* scandium indium aluminum nitride (ScIn2AlN4) (space group I4/mmm): HSE06 hybrid DFT theoretical E_g 2.03 eV
* corundum-type Mg4Ta2O9: DFT (PBEsol) theoretical E_g 4.22 eV
* C5H6N2O5 (space group P-1): evGW0@r2SCAN theoretical E_g 5.53 eV
* Sn2SeTe (space group Pmn21), +0.8% uniaxial strain along [100]: r2SCANh theoretical E_g 0.99 eV
* TaTiNb4Ge4 (space group P4/m), +2.25% biaxial strain in the (110) plane: r2SCAN meta-GGA theoretical E_g 0.00 eV
* VMo6Cr intermetallic (space group Cmmm): r2SCAN meta-GGA theoretical E_g 0.00 eV
* vanadium selenide (V3Se) (space group I-42m): PBEsol+DMFT theoretical E_g 0.00 eV
* Ba2Fe2OSe2Br2 (space group I4/mmm): PBEsol+DMFT theoretical E_g 1.63 eV
* Sn3SSe2Te3 (space group P3m1): HSE06 hybrid DFT theoretical E_g 0.00 eV
* Ir2PtAl3 intermetallic (space group Cmmm): DFT-LDA theoretical E_g 0.00 eV
* Ti2OF5 (space group Imm2): DFT (PBEsol) theoretical E_g 0.00 eV
* Sb2SnTeSe4 (space group P1): evGW0@r2SCAN theoretical E_g 1.71 eV
* Hf4SeS3Te4 (space group Cm): HSE03 theoretical E_g 0.00 eV
* Al3B2Sb5 (space group I-4m2): DFT (PBEsol) (remark: doubtful: the gap is so narrow that the bands may be crossed or inverted) theoretical E_g 0.09 eV
* caesium uranate (space group Cmmm), under uniaxial strain of +3% in the [100] direction, other dimensions fixed: HSE06 hybrid DFT theoretical E_g 3.93 eV
* silver cadmium aluminum sulfide (AgCd2AlS4) (space group I-42m): DFT (PBEsol) theoretical E_g 1.29 eV
* ordered InP0.8As0.2 (space group R-3m): HSE06 hybrid DFT theoretical E_g 0.00 eV
* InGa4P2As3 (space group Imm2), -1% axial strain in the [010] direction: HSE06 hybrid DFT theoretical E_g 1.45 eV
* Mg2Sc2Pd3Pt9 intermetallic (space group I4/mmm): HSE06 hybrid DFT theoretical E_g 0.00 eV
* LaPdCuZn intermetallic (space group R3m), -1% isotropic strain within the (0001) plane: HSE06 hybrid DFT theoretical E_g 0.00 eV
* ordered Sn0.25Si0.25Ge0.5 (space group Pmc2_1): sX-LDA (remark: doubtful: the gap is so narrow that the bands may be crossed or inverted) theoretical E_g 0.03 eV
* C5H5Br2N (space group Pca2_1), pressurized to 6 GPa: HSE06+D3(BJ) theoretical E_g 3.01 eV
* GaAl3P2Sb2 (space group Amm2), -2% axial strain in the [001] direction: r2SCAN+D3(BJ) theoretical E_g 0.83 eV
* VAl4 intermetallic (space group Im-3m): r2SCAN meta-GGA theoretical E_g 0.00 eV
* calcium copper oxide (CaCu2O3) (space group Pmmn), +0.5% isotropic strain within the (001) plane: DFT (PBEsol) theoretical E_g 0.00 eV
* half-Heusler URhSb: HSE06 hybrid DFT theoretical E_g 0.00 eV
* Sn3PtSSe7 (space group Cm): optB88-vdW theoretical E_g 0.42 eV
* Li2Se2SbPS2 (space group Pm), same cell size and shape as Li2Se2AsPS2: DFT (PBEsol) theoretical E_g 0.00 eV
* magnesium iridium zinc oxide (MgIrZn2O6) (space group R3), pressurized to 5 GPa: r2SCAN meta-GGA theoretical E_g 0.00 eV
* silicon ditelluride (space group I4/mcm): PBEsol+D3(BJ) theoretical E_g 0.00 eV
* Y2C3N6 (space group C2/m): vdW-DF3-opt1 theoretical E_g 2.34 eV
* C40H24S2 (space group P-1), pressurized to 2 GPa: HSE06+D3(BJ) theoretical E_g 1.03 eV; vs expt.: C40H24S2 (P-1): optical gap = 1.81 eV (film, UV-vis absorption onset)